First-principles data

Q: What does DFT (PBE) give for Ru2GeSi [P4/mmm]?
A: The B0 is 227 GPa.

Task: estimate the DFT (PBEsol) result for rhombohedral germanium telluride.
Answer: B0 44 GPa
Experiment gives it a bulk modulus of 38.7 GPa (rhombohedral, ceramic, 300 K, derived from ultrasonic sound velocities).

Q: What does DFT (PBEsol) give for WNbC [R3m, no. 160]?
A: The B0 is 274 GPa.

Task: estimate the DFT-LDA result for Ca₄Se₃O [Pm-3m, no. 221].
Answer: B0 64 GPa